DFT results

formula, space group, case, lab value, theory, remark, result
WCoP, Pnma, "(210) surface, no spin", -, r2SCAN, -, surface energy 2.02 J/m2
KSr2YPtZn3, Cm, -, -, r2SCAN+rVV10, -, bulk modulus B 21 GPa
V3W13SnAs, Amm2, -, -, r2SCAN, the magnetic order is undecided, maximum atomic magnetic moment μ_max 0.59 Bohr magnetons; saturation magnetization 0.00 T; Fermi-level spin polarization magnitude 0.00 %; energy advantage of parallel spin alignment over the best alternative arrangement -1 meV per magnetic atom
Hf2ON2, Ibca, -, -, r2SCAN, -, volume 12.7 A^3/atom
CsNdIr4Si4, P4/mmm, -, -, r2SCAN, -, formation energy per atom -0.82 eV/atom
rhombohedral AlV2O4, -, -, AlV2O4 (Fd-3m): volume 9.82 Å³/atom (diffraction), r2SCAN, -, volume 10.0 A^3/atom
V14Mo14O76Te, R3, -, -, r2SCAN+rVV10, -, net spin moment 0.00 μB per atom
yttrium disilicide, P4_2/mmc, -, YSi2 (P6/mmm): volume 17.53 Å³/atom (diffraction), r2SCAN, -, volume 19.1 A^3/atom
Be11PtSe12 (011), Pmna, -, -, r2SCAN, perhaps lowered by a distortion, surface energy 0.30 J/m2
W35C36, Cm, -, -, r2SCAN, -, modulus of rigidity (G) 268 GPa; E 652 GPa
VMoC2, R-3m, -, -, r2SCAN, -, ρ 7.36 g/cm3; formation energy with respect to competing phases 183 meV atom⁻¹; cohesive energy Ec 6.57 eV/atom; electronic DOS g(EF) 0.55 per eV per atom
IrVO4, Cmcm, -, -, HSE06, -, formation energy per atom -1.67 eV/atom
Ta6Ru6SiTe23, Cm, -, -, r2SCAN, -, volume 27.7 A^3/atom
Mg16Cd7GeSe8S16, Pm, -, -, HSEsol, -, bandgap calculated with spin–orbit coupling (SOC) 2.08 eV; ρ 3.43 g/cm3; formation energy with respect to competing phases 81 meV atom⁻¹
Ba2Ir5Ga2 (10-17), R-3m, -, -, r2SCAN, -, surface energy 1.20 J/m2
Ca3La2Co6, R-3m, -, -, r2SCAN+rVV10, -, bulk modulus B 48 GPa
Sr12PbBi5PtSc5O36, P1, -, -, r2SCAN with spin-orbit coupling, -, Rashba contribution to the spin texture at the conduction band edge (r2SCAN) 0.00 %; r2SCAN VBM valley splitting 0.000 meV
Ti6CN3 (10-2), P2_1/m, -, -, r2SCAN, -, work function 4.44 eV
Sc2Os (110), I4/mcm, -, -, r2SCAN, -, surface energy 1.50 J/m2
Mg2SnGeAs4 (102), I-42m, -, -, RPBE, relaxed again to a volume 11% larger than its try's, hydrogen adsorption energy calculated with the RPBE functional 0.05 eV
Li2Pt2Ga3Si, P-4m2, -, -, r2SCAN, -, calculated bandgap 0.00 eV
Na2BiScTe4 (111), P2/m, -, -, r2SCAN+rVV10, -, surface energy 0.36 J/m2
(N2)(N2O4), P21/c, interstitial H, -, the study of a defect in DD-RSH-CAM (in r2SCAN+rVV10's lattice), -, EC − ED of interstitial hydrogen (DD-RSH-CAM) 5.62 eV; acceptor charge transition level (CTL) of the defect above EV in DD-RSH-CAM 7.01 eV; deepest defect level from the nearest band edge (DD-RSH-CAM) 3.07 eV; DD-RSH-CAM defect formation energy of the +1 hydrogen interstitial at the valence band edge (relative to gaseous H2) -3.31 eV
Ge2S3, P21/c, -, -, r2SCAN, -, bulk modulus B 12 GPa